Crystal  Symmetry  System  Theory  Calculated band gap [eV]  expt.
ordered Sc0.5Al0.5N  Cm  -  HSE06 hybrid DFT  1.90  -
Ta2NbWMo2  Cmm2  -  DFT (PBEsol)  0.00  -
rocksalt CaSe(0 0 1) slab  Fm-3m  5.9 Å thick film  r2SCAN meta-GGA  2.88  bulk CaSe (NaCl structure, Fm-3m): band gap 3.85 eV (2 K, indirect, X-Gamma)
W6Mo  P-1  -  r2SCAN meta-GGA  0.00  -
Sn2Pt2Se3S5  -  nanosheet  HSE06 hybrid DFT  1.69  -
layered LiRhO2  R-3m  -  HSE06 hybrid DFT  3.31  -
CsCl-type CoSi  Pm-3m  (110) surface, 11.7 Å film  WC  0.00  -
Al4P2AsSb  R3m  (11-20) surface, 4.0 Å film  revPBE+D3(BJ)  1.96  -
tetragonal SiS2  I-42d  -  HSE06@PBE  4.33  -
Al2GaP2As  P3m1  (11-20) surface, 3.9 Å film  SCAN  2.38  -
rutile TiO2(0 0 1) slab  -  5.9 Å thick film  DFT (PBE)  2.74  bulk TiO2 (rutile, P42/mnm): band gap 2.9 eV (indirect)
TiTa  Cmmm  -  DFT (PBE)  0.00  -
ordered Sn0.5Ge0.5Se  Pmc21  nanosheet, N = 2 layers  HSE06@PBE  1.30  -
D022 TaAl3(1 0 0) slab  I4/mmm  11.5 Å thick film  DFT-LDA  0.00  bulk TaAl3 (I4/mmm): band gap 0 eV (metallic, no gap)
ordered Ge0.25Si0.75(11-20) slab  P3m1  H-terminated 5.8 Å slab  GLLB-SC  3.41  -
half-Heusler ScAuSn  F-43m  -  HSE06 hybrid DFT  0.32  -
hcp Y(0001) slab  -  11.1 Å thick film  DFT (PBEsol)  0.00  bulk Y (α, P63/mmc): band gap 0 eV (a metal, no gap)
Cd2HgSeTe2  P3m1  -  HSEsol  0.58  -
Zn3CdS4  P-43m  -  PBEsol0  3.40  Cd0.25Zn0.75S (alloy, P63mc): band gap 3.2 eV (film, optical absorption)
AuCu(1 0 0) slab  Pmmn  5.6 Å thick film  DFT (PBEsol)  0.00  -
ZrGeO4  I41/a  (001) surface, 5.3 Å film  HSE06@PBE  5.56  -
Mn2CoZnF8  P2/m  -  HSEsol  4.02  -
SnO2  P3121  -  HSE06 hybrid DFT  3.38  SnO2 (rutile, P42/mnm): band gap 3.7 eV
BiAsF10  P4/m  -  DFT-LDA  2.21  -
NaSi2  P4132  -  DFT (PBE)  0.00  -
MoPt  -  thin (100)-oriented layer, film thickness ca. 11 Å, {0001} surface in the underlying hexagonal setting, Re substitution at the outermost Mo positions  SCAN  0.00  -
ordered Sn0.5Ge0.5  P63/mmc  -  r2SCAN meta-GGA  0.00  -
ordered Ge0.5Si0.5O2  P21  -  HSE06@PBE  5.72  -
Al2PAs  Pmn21  -  DFT-LDA  1.22  -
rhombohedral Al4C3(11-20) slab  -  6.7 Å thick film  HSE06 hybrid DFT  2.23  bulk Al4C3 (R-3m): band gap 3.0 eV (approximate value)
zincblende ZnS(1 1 0) slab  F-43m  13.3 Å thick film  DFT (PBE)  2.42  bulk ZnS (zincblende, F-43m): band gap 3.66 eV (300 K, direct)
Li2O(1 1 1) slab  Fm-3m  10.6 Å thick film  HSE06@PBE  4.32  bulk Li2O (Fm-3m): optical gap 6.6 eV (optical absorption)